Calculated properties

1. MgIn2N2 (space group R-3m): r2SCAN Pugh's ductility index (B/G) 1.82, longitudinal wave speed c_L 5.56 km/s, transverse speed of sound 3.13 km/s, Debye sound velocity v_D 3.48 km/s, Debye characteristic temperature 425 K, κ_min 1.1 W/(m K)
2. MoCo2Ru (space group P4/mmm): r2SCAN (remark: metallic, and in good metals electrons carry most of the heat) Pugh's ductility index (B/G) 1.67, longitudinal wave speed c_L 6.16 km/s, transverse speed of sound 3.56 km/s, Debye sound velocity v_D 3.95 km/s, Debye characteristic temperature 506 K, κ_min 1.4 W/(m K)
3. Ba2IrGa (space group R3m): r²SCAN+rVV10 (remark: metallic, and in good metals electrons carry most of the heat) Pugh's ductility index (B/G) 4.80, longitudinal wave speed c_L 2.08 km/s, transverse speed of sound 0.84 km/s, Debye sound velocity v_D 0.95 km/s, Debye characteristic temperature 86 K, κ_min 0.19 W/(m K)
4. Sr6IrPd (space group C2/m, No. 12): r²SCAN+rVV10 (remark: metallic, and in good metals electrons carry most of the heat) Pugh's ductility index (B/G) 1.63, longitudinal wave speed c_L 2.85 km/s, transverse speed of sound 1.66 km/s, Debye sound velocity v_D 1.84 km/s, Debye characteristic temperature 158 K, κ_min 0.29 W/(m K)
5. HfRhAu2 (space group Pmmn, No. 59): r2SCAN (remark: metallic, and in good metals electrons carry most of the heat) Pugh's ductility index (B/G) 3.33, longitudinal wave speed c_L 4.00 km/s, transverse speed of sound 1.85 km/s, Debye sound velocity v_D 2.09 km/s, Debye characteristic temperature 243 K, κ_min 0.65 W/(m K)
6. ScHf2Mn9 (space group P1, No. 1): r2SCAN (remark: metallic, and in good metals electrons carry most of the heat) Pugh's ductility index (B/G) 1.08, longitudinal wave speed c_L 4.49 km/s, transverse speed of sound 2.90 km/s, Debye sound velocity v_D 3.18 km/s, Debye characteristic temperature 375 K, κ_min 0.90 W/(m K)
7. AuTe2I (space group Pmma, No. 51): r²SCAN+rVV10 (remark: metallic, and in good metals electrons carry most of the heat) Pugh's ductility index (B/G) 2.60, longitudinal wave speed c_L 2.76 km/s, transverse speed of sound 1.39 km/s, Debye sound velocity v_D 1.56 km/s, Debye characteristic temperature 148 K, κ_min 0.31 W/(m K) [experiment: Debye temperature = 140 K (calorimetric, heat capacity from 0.7 to 100 K)]
8. LaPd7Bi2 (space group I4/mmm): r2SCAN (remark: metallic, and in good metals electrons carry most of the heat) Pugh's ductility index (B/G) 3.92, longitudinal wave speed c_L 3.70 km/s, transverse speed of sound 1.61 km/s, Debye sound velocity v_D 1.82 km/s, Debye characteristic temperature 200 K, κ_min 0.52 W/(m K)
9. La6ZnGa (space group I4/mmm, No. 139): r2SCAN (remark: metallic, and in good metals electrons carry most of the heat) Pugh's ductility index (B/G) 1.66, longitudinal wave speed c_L 3.18 km/s, transverse speed of sound 1.83 km/s, Debye sound velocity v_D 2.04 km/s, Debye characteristic temperature 190 K, κ_min 0.37 W/(m K)
10. BaZnFeF7 (space group P21/c, No. 14): r²SCAN+U Pugh's ductility index (B/G) 2.20, longitudinal wave speed c_L 4.61 km/s, transverse speed of sound 2.45 km/s, Debye sound velocity v_D 2.74 km/s, Debye characteristic temperature 345 K, κ_min 0.95 W/(m K)
11. Na2PdH2 (space group I4/mmm, No. 139): r2SCAN (remark: metallic, and in good metals electrons carry most of the heat) Pugh's ductility index (B/G) 1.52, longitudinal wave speed c_L 3.96 km/s, transverse speed of sound 2.35 km/s, Debye sound velocity v_D 2.60 km/s, Debye characteristic temperature 320 K, κ_min 0.82 W/(m K)
12. Ba7Au4O (space group C2/m, No. 12): r2SCAN (remark: metallic, and in good metals electrons carry most of the heat) Pugh's ductility index (B/G) 2.86, longitudinal wave speed c_L 2.31 km/s, transverse speed of sound 1.13 km/s, Debye sound velocity v_D 1.27 km/s, Debye characteristic temperature 114 K, κ_min 0.23 W/(m K)
13. Ba2ZnSn (space group Fm-3m, No. 225): r2SCAN Pugh's ductility index (B/G) 1.43, longitudinal wave speed c_L 3.15 km/s, transverse speed of sound 1.90 km/s, Debye sound velocity v_D 2.10 km/s, Debye characteristic temperature 188 K, κ_min 0.35 W/(m K)
14. Ca2MgPtO6 (space group P21/c, No. 14): r2SCAN Pugh's ductility index (B/G) 2.10, longitudinal wave speed c_L 6.44 km/s, transverse speed of sound 3.47 km/s, Debye sound velocity v_D 3.88 km/s, Debye characteristic temperature 511 K, κ_min 1.5 W/(m K)
15. Sc4MgZnGa2 (space group R-3m, No. 166): r2SCAN (remark: metallic, and in good metals electrons carry most of the heat) Pugh's ductility index (B/G) 1.63, longitudinal wave speed c_L 5.62 km/s, transverse speed of sound 3.27 km/s, Debye sound velocity v_D 3.62 km/s, Debye characteristic temperature 402 K, κ_min 0.94 W/(m K)
16. Sr2In2Bi2P (space group C2/m, No. 12): r²SCAN+rVV10 (remark: metallic, and in good metals electrons carry most of the heat) Pugh's ductility index (B/G) 2.01, longitudinal wave speed c_L 3.10 km/s, transverse speed of sound 1.69 km/s, Debye sound velocity v_D 1.89 km/s, Debye characteristic temperature 180 K, κ_min 0.37 W/(m K)
17. LaBi2Cu2O4Se2 (space group I4/mmm, No. 139): r²SCAN+rVV10 (remark: metallic, and in good metals electrons carry most of the heat) Pugh's ductility index (B/G) 1.94, longitudinal wave speed c_L 3.93 km/s, transverse speed of sound 2.17 km/s, Debye sound velocity v_D 2.42 km/s, Debye characteristic temperature 278 K, κ_min 0.69 W/(m K)
18. Bi4SnS7 (space group P-3m1, No. 164): r²SCAN+rVV10 Pugh's ductility index (B/G) 1.67, longitudinal wave speed c_L 3.27 km/s, transverse speed of sound 1.89 km/s, Debye sound velocity v_D 2.09 km/s, Debye characteristic temperature 211 K, κ_min 0.45 W/(m K)
19. Fe2NiPtN (space group P4/mmm, No. 123): r2SCAN (remark: metallic, and in good metals electrons carry most of the heat) Pugh's ductility index (B/G) 3.21, longitudinal wave speed c_L 5.27 km/s, transverse speed of sound 2.47 km/s, Debye sound velocity v_D 2.78 km/s, Debye characteristic temperature 369 K, κ_min 1.1 W/(m K)
20. Y3RhPt2InSn2 (space group Amm2, No. 38): r2SCAN (remark: metallic, and in good metals electrons carry most of the heat) Pugh's ductility index (B/G) 2.37, longitudinal wave speed c_L 4.32 km/s, transverse speed of sound 2.25 km/s, Debye sound velocity v_D 2.51 km/s, Debye characteristic temperature 270 K, κ_min 0.64 W/(m K)
21. Ba2SrSnS4 (space group Imma): r²SCAN+rVV10 Pugh's ductility index (B/G) 1.86, longitudinal wave speed c_L 4.52 km/s, transverse speed of sound 2.53 km/s, Debye sound velocity v_D 2.82 km/s, Debye characteristic temperature 273 K, κ_min 0.56 W/(m K)
22. Ca3PtGa3Si2 (space group P-62m, No. 189): r2SCAN (remark: metallic, and in good metals electrons carry most of the heat) Pugh's ductility index (B/G) 1.45, longitudinal wave speed c_L 5.16 km/s, transverse speed of sound 3.09 km/s, Debye sound velocity v_D 3.42 km/s, Debye characteristic temperature 377 K, κ_min 0.86 W/(m K)
23. RhSi (rhodium silicide) (space group Pnma, No. 62): r2SCAN (remark: metallic, and in good metals electrons carry most of the heat) Pugh's ductility index (B/G) 2.02, longitudinal wave speed c_L 6.65 km/s, transverse speed of sound 3.63 km/s, Debye sound velocity v_D 4.05 km/s, Debye characteristic temperature 504 K, κ_min 1.4 W/(m K)
24. MnTi5Te10 (space group P-1, No. 2): r²SCAN+rVV10 (remark: metallic, and in good metals electrons carry most of the heat) Pugh's ductility index (B/G) 1.42, longitudinal wave speed c_L 3.44 km/s, transverse speed of sound 2.07 km/s, Debye sound velocity v_D 2.29 km/s, Debye characteristic temperature 229 K, κ_min 0.48 W/(m K)